Calculated properties

S (sulfur) (Cmcm, No. 63) (under 8 GPa) was studied in rVV10, where its volume equals 19.4 Å³/atom. Experiment gives S (Fddd) at ambient pressure a volume of 25.32 Å³/atom (diffraction).
Within hybrid DFT (HSE06), TiTaN (P4/nmm, No. 129) is found to have a calculated band gap of 0.00 eV.
WOF3 (Cmcm, No. 63) (+2.4% equibiaxial strain in (100), other strain components zero) was studied in HISS+SOC, where its calculated band gap equals 0.00 eV.
Within DFT (r2SCAN), Ta2NbIn (P4/mmm) is found to have a volume of 18.8 Å³/atom.
Zr2AlSi2 (Immm) was studied in WC (remark: doubtful: it includes the strain energy of another functional's geometry), where its formation enthalpy equals -0.80 eV per atom.
NaLi2F3 (I4/mmm, No. 139) was studied in AFQMC, where its cohesion energy equals 4.215 eV per atom.
Within r2SCAN+D3(BJ), TiPtSSe3 (P3m1) is found to have a wavenumber of the lowest-lying optical phonon at the Brillouin zone centre (negative if imaginary) of 29.91 cm⁻¹.
Zr2MoAu (Fm-3m, No. 225) was studied in MS2, where its volume equals 18.8 Å³/atom.
LiZrIrSi (F-43m) was studied in MS2, where its electron effective mass m* equals 0.45 m_0.
Within HSE12s+SOC, PdPbF6 (R-3, No. 148) (remark: doubtful: it relaxed to a cell whose proportions differ from the given one's by over 8%) is found to have a calculated minimum direct band gap of 3.529 eV, a harmonic mean of the directional hole effective masses of 0.443 m_0, a shear modulus (VRH average) of 9.11 GPa, an isotropic Young's modulus in the Voigt–Reuss–Hill (VRH) scheme of 16.76 GPa, a C11 of 16.72 GPa and a C12 of -9.34 GPa.
Within DFT-LDA, Mg2ZnCdTe4 (Pm, No. 6) is found to have a harmonic mean of the directional hole effective masses of 0.301 m_0.
Within hybrid DFT (HSE06), CsNa2BiBr6 (R3, No. 146) ((0001) biaxial strain, ε = -1.2%) is found to have a calculated minimum direct band gap of 4.501 eV.
HfZrTa2Ge2 (I4mm) was studied in DFT (PBEsol), where its density of states within about 0.2 eV of the Fermi energy equals 0.459 states/eV per atom, its shear modulus (VRH average) equals 68.82 GPa, its isotropic Young's modulus in the Voigt–Reuss–Hill (VRH) scheme equals 181.2 GPa, its C11 equals 212.7 GPa, its C12 equals 181.9 GPa and its C13 equals 90.98 GPa.
Within PET-MAD-S 1.6 (machine-learned potential), ordered Mg0.2Zn0.8S (I-4m2, No. 119) is found to have a shear modulus (VRH average) of 30.76 GPa, an isotropic Young's modulus in the Voigt–Reuss–Hill (VRH) scheme of 80.78 GPa, a C11 of 122.6 GPa, a C12 of 33.01 GPa, a C13 of 59.59 GPa and a C33 of 98.29 GPa.
Within DFT (r2SCAN), TaRuCoAl (P4mm) is found to have a volume of 13.8 Å³/atom.
InGa3P2Sb2 (Pm, No. 6) was studied in HSEsol, where its wavenumber of the lowest-lying optical phonon at the Brillouin zone centre (negative if imaginary) equals 21.67 cm⁻¹.
Within DFT (PBEsol), ordered Ba0.2Ca0.8Te (C2/m, No. 12) is found to have a wavenumber of the lowest-lying optical phonon at the Brillouin zone centre (negative if imaginary) of 53.46 cm⁻¹, a direction-averaged optical dielectric constant of 6.818 and a n_avg (long-wavelength limit, mean over directions) of 2.611.
Within DFT (r2SCAN), K3NaCl4 (Cmmm) (remark: without LO-TO splitting) is found to have a top zone-centre optical mode of 182 cm⁻¹.
Within DFT (r2SCAN), Ca2PtAuP2 (P-6m2, No. 187) ((001) biaxial strain, ε = +4.5%) is found to have a density of states within about 0.2 eV of the Fermi energy of 0.219 states/eV per atom, a strain energy E_s of 30.15 meV per atom and an average of the two in-plane principal stresses (tension taken as positive) of 5.268 GPa.
Within DFT (r2SCAN), L10 NiFe (P4/mmm, No. 123) ((110) biaxial strain, ε = +0.5%) is found to have a volume of 11.2 Å³/atom. Experimentally, unstrained NiFe (P4/mmm) has a volume of 11.49 Å³/atom (diffraction).
Within DFT-LDA, RbNa2Sc3Te6 (Cm, No. 8) (remark: doubtful) is found to have an electron effective mass m* of 0.63 m_0.
Within AM05, VTa2W3 (P4/mmm, No. 123) is found to have a density of states within about 0.2 eV of the Fermi energy of 0.802 states/eV per atom.
Within hybrid DFT (HSE06), MgZn6In (P-6m2) is found to have a volume of 17.3 Å³/atom.
Within DFT (r2SCAN), PdAu2AgIn (P3m1, No. 156) is found to have a density of 12.27 g/cm^3, a nearest-neighbor distance averaged over all atoms of 2.742 Å, an a-axis lattice constant of 4.483 Å, a c lattice constant of 5.625 Å and an avg. NN distance at the Pd site (11 neighbors) of 2.884 Å.
PTeS2 (P1, No. 1) was studied in HISS, where its calculated band gap equals 1.87 eV.
Within hybrid DFT (HSE06), CrCuTe4 (P2/m) is found to have a volume of 27.0 Å³/atom.
Within r2SCAN50+SOC, CsCdTlCl6 (P312, No. 149) (+1.5% equibiaxial strain in (0001), other strain components zero) is found to have a calculated minimum direct band gap of 6.457 eV.
Within WC, ZrRuC (P-62m, No. 189) is found to have a density of states within about 0.2 eV of the Fermi energy of 0.532 states/eV per atom.
Zr4AgCu (P4/mmm, No. 123) was studied in MACE-MPA-0 (machine-learned potential), where its bulk elastic modulus equals 104 GPa.
zincblende beryllium sulfide (F-43m, No. 216) ((001) biaxial strain, ε = -1.5%) was studied in DFT (r2SCAN), where its wavenumber of the lowest-lying optical phonon at the Brillouin zone centre (negative if imaginary) equals 569.2 cm⁻¹.
Within DFT (PBEsol), CdZn5SSe5 (Pm, No. 6) (remark: doubtful) is found to have an ε_s of 10.4.
Within HSE12, MgBeSi2P4 (I-4) is found to have a harmonic mean of the directional hole effective masses of 0.363 m_0.